According to r2SCAN+rVV10, rhombohedral Sn₅SiC₄ in R3m has an a of 3.117 Å, a unit-cell edge length c of 60.92 Å, a volumetric mass density of 6.509 g/cm³, a mean nearest-neighbor separation of 2.207 Å, a d_min(C–first shell) of 1.506 Å and a longest C bond length in the first coordination shell of 1.870 Å. According to r2SCAN+D3(BJ), orthorhombic HfTaW₆S₁₂Se₄ in Imm2 has an a of 3.251 Å, a unit-cell parameter b of 50.23 Å, a unit-cell edge length c of 5.630 Å, a volumetric mass density of 7.812 g/cm³, a mean nearest-neighbor separation of 2.457 Å and a d_min(Se–first shell) of 2.550 Å. According to r²SCAN, orthorhombic Ag₇Al intermetallic in Fmmm has an a of 5.788 Å, a unit-cell parameter b of 8.155 Å, a unit-cell edge length c of 11.51 Å, a volumetric mass density of 9.558 g/cm³ and a mean nearest-neighbor separation of 2.830 Å. According to HSE, monoclinic Mg₆Te₅Se in C2/m ([010] axis strained uniaxially by -2.4%) has an a of 7.206 Å, a unit-cell parameter b of 12.12 Å, a unit-cell edge length c of 7.199 Å, a volumetric mass density of 4.832 g/cm³, a mean nearest-neighbor separation of 2.836 Å and a d_min(Mg–first shell) of 2.779 Å. At the r²SCAN level, monoclinic PtPdNi₂SiGe₃ in Pm ([001] axis strained uniaxially by -2.4%) shows an a of 5.540 Å, a unit-cell parameter b of 3.551 Å, a unit-cell edge length c of 5.840 Å, a volumetric mass density of 9.611 g/cm³, a mean nearest-neighbor separation of 2.363 Å and a d_min(Ge–first shell) of 2.317 Å. According to GGA-PBEsol, CoPdAu2In in P3m1 has an a of 4.247 Å, a unit-cell edge length c of 5.615 Å, a volumetric mass density of 12.76 g/cm³ and a mean nearest-neighbor separation of 2.650 Å. According to HSE06+D3, C18H12N4 in P-1 has an a of 6.399 Å, a unit-cell parameter b of 7.488 Å, a unit-cell edge length c of 8.157 Å, a volumetric mass density of 1.281 g/cm³, a mean nearest-neighbor separation of 1.140 Å and a d_min(H–first shell) of 1.081 Å. Measurements on C18H12N4 (P-1) find a = 6.389, b = 7.608, c = 8.311 Å (single crystal, 295 K, single-crystal X-ray diffraction, on the paper's own axes). At the rev-vdW-DF2 level, monoclinic vanadium platinum sulfide (VPtS₄) in Cm (moments aligned in the same direction) shows an a of 11.69 Å, a unit-cell parameter b of 3.403 Å, a unit-cell edge length c of 5.692 Å, a volumetric mass density of 5.578 g/cm³ and a mean nearest-neighbor separation of 2.332 Å.